Computed values

Within r2SCAN+SOC, MgCu2-type Zn$_{2}$Zr is found to have a density of states at the Fermi level of 1.530 states/eV per atom, a G$_{VRH}$ of 59.59 GPa, a VRH Young's modulus of 152.2 GPa, a C$_{11}$ of 194.1 GPa, a C$_{12}$ of 73.39 GPa and a C$_{44}$ of 59.09 GPa.

Experiment gives Ni (Fm-3m) a C12 of 150 GPa (fcc, single crystal), a C44 of 124.2 GPa (single crystal, 298 K) and an ordered moment of 0.6 μB (for Ni, reduced to saturation at 0 K). Ni was studied in DFT-LDA, where its C$_{12}$ equals 208.2 GPa, its C$_{44}$ equals 153.0 GPa and its maximum local spin moment equals 0.578 μ_B.

Fe2Co3Ni2 (I4mm) was studied in PET-OMat-S (machine-learned potential), where its cell volume per atom equals 11.1 Å³/atom.

Within mBJ, ordered InP$_{0.5}$As$_{0.25}$Sb$_{0.25}$ (Cm, no. 8) is found to have a theoretical bandgap energy of 0.30 eV.

potassium zinc phosphide (K$_{4}$ZnP$_{2}$) (C222$_{1}$, no. 20) (+3% equibiaxial strain in (001)) was studied in DFT-LDA (remark: doubtful), where its hole effective mass (harmonic mean over directions) equals 1.365 m_e.

ordered Sn$_{0.5}$Si$_{0.5}$C (P3m1, no. 156) (P3m1-ordered, unlike-pair fraction 38%) was studied in r2SCAN+rVV10, where its CBM effective mass equals 0.39 m_e.

CdPbSSe (R3m, no. 160) was studied in HSE06@PBE, where its theoretical E$_{g}$ (direct) equals 2.055 eV.

Within rev-vdW-DF2, SnGe3Se4 (Pm) (+3% biaxial strain in the (001) plane, other dimensions held) is found to have an average nearest-neighbor distance ⟨d$_{NN}$⟩ of 2.615 angstrom, a smallest first-neighbour distance of tin of 2.790 angstrom and a longest Sn–neighbour distance in the first coordination sphere of 2.810 angstrom.

Within hybrid DFT (HSE06), Cr$_{2}$SbTe (P-6m2, no. 187) is found to have a theoretical bandgap energy of 0.00 eV.

the Ru-Ni-Ag compound Ru$_{2}$NiAg (R-3m, no. 166) was studied in DFT-LDA, where its average DOS within approximately ±0.2 eV of the Fermi level equals 1.327 states/eV per atom and its average Fermi velocity equals 3.075 10⁵ m/s.

Within DFT (PBEsol), ordered Mg$_{0.5}$Zn$_{0.5}$O (Pmc2$_{1}$, no. 26) (uniaxial [100] strain of -2%) is found to have an a of 3.205 angstrom, a b-axis length of 5.654 angstrom, a c-axis lattice parameter of 5.192 angstrom, a mass density of 4.296 g/cm³, an average nearest-neighbor distance ⟨d$_{NN}$⟩ of 1.963 angstrom and a smallest first-neighbour distance of oxygen of 1.957 angstrom.

Within DFT-LDA, a two-dimensional (2D) nanosheet of tin sulfide (SnS$_{2}$) is found to have a CBM effective mass of 0.39 m_e.